| Crystal | Symmetry | Case | expt. | Functional | Calculated band gap E_g [eV] |
|---|---|---|---|---|---|
| Hf1 Mo1 Ni1 Ti1 | F-43m, #216 | - | - | HISS | 0.00 |
| SrWO4 | Cmc21 | - | - | HISS | 4.28 |
| Sb2STe2 | R-3m | sheet, 2 layers | - | HSE06+D3 | 0.84 |
| (100)-oriented Al1 Ba1 Ga3 surface | I4mm, #107 | 13.6 Å slab | - | PBEsol | 0.00 |
| (110)-oriented Ag1 Hf1 In1 S3 surface | Cmcm, #63 | 7.0 Å slab | - | MS0 | 1.11 |
| Cu1 Hg1 I1 S1 | Pna2_1, #33 | - | - | HSE06 | 1.76 |
| (001)-oriented As2 Fe4 Sc1 surface | P4_2/mnm, #136 | 9.3 Å slab | - | PBEsol | 0.00 |
| Ag2 Hf1 Ta5 | P-4m2, #115 | - | - | PBEsol | 0.00 |
| (010)-oriented Pt1 Sc6 Se5 surface | C2/m, #12 | 5.7 Å slab | - | HSE06 | 0.54 |
| (100)-oriented Al2 Ni1 surface | I4/mmm, #139 | 10.0 Å slab | - | PBEsol | 0.00 |
| (100)-oriented Au1 K1 Se1 surface | Cmcm, #63 | 9.7 Å slab | - | HSE06 | 2.57 |
| (010)-oriented Au5 Cu6 Ni1 surface | Cmmm, #65 | 5.8 Å slab | - | HSE06 | 0.00 |
| (110)-oriented Pd1 Rh1 Ti4 surface | P4/mmm, #123 | 8.6 Å slab | - | HSE06 | 0.00 |
| (001)-oriented Mg1 Rh4 Se8 surface | F-43m, #216 | 5.2 Å slab | - | HSE06 | 0.00 |
| Br3 Cl1 O2 Os2 | C2, #5 | - | - | TM | 0.00 |
| (010)-oriented Ca2 Cd1 Sb2 surface | Cmc2_1, #36 | 8.6 Å slab | - | LDA | 0.44 |
| Br1 Cs1 Hg1 I2 | P2_1/m, #11 | - | - | r²SCAN+SOC | 2.46 |
| (010)-oriented Cr1 Ru5 surface | Cm, #8 | 4.0 Å slab | - | HSE06 | 0.00 |
| gadolinium(III) oxide (Gd2O3) | - | thin (11-20)-oriented layer, around 7 angstroms thick, outermost gadolinium swapped out for gallium | - | HISS | 3.91 |
| SrMg2O3 | Immm | (010) surface, 6.2 Å film | - | HSE06 | 3.34 |
| Pt3AuZn2 | P4/mmm | (110) surface, 10.1 Å film | - | HSE06 | 0.00 |
| (100)-oriented B2 C1 Ni2 Sm1 surface | I4/mmm, #139 | 7.2 Å slab | - | HSE06 | 0.00 |
| In1 La1 O1 | P4/nmm, #129 | - | - | r²SCAN | 0.00 |
| Al2 As2 In1 N1 | - | thin (11-20)-oriented layer, ~8 Å thick, indexed on the ordered crystal's axes, outermost As replaced by Sb | - | LDA | 0.92 |
| (010)-oriented Al3 Cu2 Hf1 Ni1 Sc2 surface | Amm2, #38 | 12.0 Å slab | - | HISS | 0.00 |
| (100)-oriented Pt3 Ti2 Zn1 surface | C2/m, #12 | 12.3 Å slab | - | HSE06 | 0.00 |
| Ca1 Sn1 Sr1 | F-43m, #216 | - | - | SCAN | 0.80 |
| Al3 As4 Bi1 In2 | I-4m2, #119 | - | - | HSE06 | 0.90 |
| As1 N3 O2 Si4 | P1, #1 | - | - | TM | 3.39 |
| (001)-oriented Au1 Cu3 Pd1 surface | C2/c, #15 | 8.7 Å slab | - | r²SCAN | 0.00 |
| (100)-oriented Al1 Au1 surface | I4/mcm, #140 | 13.1 Å slab | bulk Al1 Au1 (phase not stated): band gap 0 eV (metallic, no gap) | HSE03+SOC | 0.00 |
| (100)-oriented Cu1 O2 Sr1 surface | Cmcm, #63 | 3.6 Å slab | bulk Cu1 O2 Sr1 (Cmcm): band gap 1.42 eV (single crystal, 300 K, polarized absorption) | HSE06 | 0.00 |